DFT results

Within DFT (LDA), LaRh$_{5}$ (P6/mmm) is found to have an average DOS within approximately ±0.2 eV of the Fermi level of 1.225 states/eV per atom.
Li8PbO6 (R-3) (+0.8% uniaxial strain along [0001]) was studied in DFT (PBEsol) (remark: doubtful), where its direction-averaged hole mass m$_{h}$ (harmonic mean) equals 1.516 m0.
Within MACE-MPA-0 (machine-learned potential), Ni$_{2}$Ag$_{3}$Al$_{3}$ (P4mm) is found to have a min. optical phonon freq. at Γ (imag. as negative) of 70.87 cm-1.
Within SevenNet-l3i5 (machine-learned potential), LiMoN$_{2}$ (R3m) (ε$_{biax}$ = +2% in the (10$\bar{1}$0) plane) is found to have an E$_{strain}$ of -0.139 meV/atom and a mean in-plane stress σ$_{∥}$ (positive = tensile) of 1.528 GPa.
η2-AlCu (C2/m) (initial space group P$\bar{1}$) was studied in EAM (force field), where its volume per atom equals 13 Å^3/atom. In experiments on it, the volume is 14.03 Å³/atom (diffraction).
Au$_{2}$BiAsO$_{8}$ (C2) (+1% [100] uniaxial strain) was studied in HSE06@PBE, where its calculated minimum direct band gap equals 2.521 eV.
Within r²SCAN+rVV10, MoPtS4 (P-3m1) is found to have an average DOS within approximately ±0.4 eV of the Fermi level of 0.324 states/eV per atom.
Within DFT (PBEsol), SnSi3O8 (Immm) is found to have a formation energy of -2.4 eV atom⁻¹.